Within PET-OMAD-S (machine-learned potential), TlCaSbBr6 (P312) is found to have a V/N of 35.9 Å³ per atom.

CaCu2In (R-3m) was studied in r2SCAN+D4, where its V/N equals 20.6 Å³ per atom.

Measurements on AgGaTe2 (I-42d) find a volume of 29.51 Å³/atom (diffraction). AgGaTe2 (I-42d) was studied in HSE06, where its V/N equals 30.8 Å³ per atom.

Zr3MoC4 (I4/mmm) was studied in r2SCAN, where its V/N equals 12.3 Å³ per atom.

Ba2SnTiO6 (Fm-3m) (under uniaxial strain of -3% in the [110] direction) was studied in r2SCAN, where its V/N equals 13.2 Å³ per atom.

AgPd5 (C2/m) was studied in MACE-MPA-0 (machine-learned potential), where its V/N equals 15.9 Å³ per atom.

C4O2Se4 (P21/c) (pressure: 6 GPa) was studied in PET-OMAD-S+D3(BJ) (machine-learned potential), where its V/N equals 14.1 Å³ per atom.

In experiments on C3H5N5 (P21/c), the volume is 9.31 Å³/atom (295 K, diffraction). C3H5N5 (P21/c) was studied in r2SCAN+D3(BJ), where its V/N equals 8.8 Å³ per atom.